Calculated properties

Calculations on a sheet of HfSn3S6Se2 with WC yield a calculated E_gap of 0.45 eV.
Calculations on the (100) surface of tetragonal BaNi2As2 (space group I4/mmm) (4.2 Å film) with PBEsol yield a calculated E_gap of 0.00 eV. Experimentally, bulk BaNi2As2 (I4/mmm) has a band gap of 0 eV (metallic, no gap).
Calculations on the (010) surface of fergusonite YNbO4 (space group C2/c) (10.9 Å film) with PBEsol yield a calculated E_gap of 3.41 eV. Experiment gives bulk YNbO4 (C2/c) a band gap of 4.1 eV (powder, absorption edge and luminescence excitation).
Calculations on a 2D slab of BiAlS3 (space group P3m1, #156) (1 ML) with r²SCAN+D4 yield a calculated E_gap of 1.92 eV.
Calculations on a 2D slab of ordered GaTe0.25Se0.25S0.5 with GLLB-SC yield a calculated E_gap of 2.33 eV.
With PBE, we obtain for Ca2F3Br (space group R3m, #160) a calculated E_gap of 4.64 eV.
Calculations on the BaSrZnAs2(11-20) surface (space group P3m1, #156) (d_slab = 4.4 Å) with PBEsol yield a calculated E_gap of 0.26 eV.
Calculations on wurtzite-derived magnesium germanium nitride with HSE06@PBE yield a calculated E_gap of 4.09 eV. Experiment gives MgGeN2 (Pna21) a band gap of 4.28 eV (film, optical transmittance).
Calculations on MoSeTe (space group P-3m1, #164) with PBE+D2 yield a calculated E_gap of 0.30 eV.
With HSE06, we obtain for the LiCoF4(010) surface (space group P21/c, #14) (d_slab = 4.8 Å) (remark: not the ground state) a calculated E_gap of 4.12 eV.
With LDA, we obtain for the ordered Sn0.25Ge0.75(11-20) surface (space group R3m, #160) (film thickness: 4.2 Å, termination: H) a calculated E_gap of 1.87 eV.
With PBE+D3(BJ), we obtain for NbVW2S7Se (space group Pm, #6) a calculated E_gap of 0.00 eV.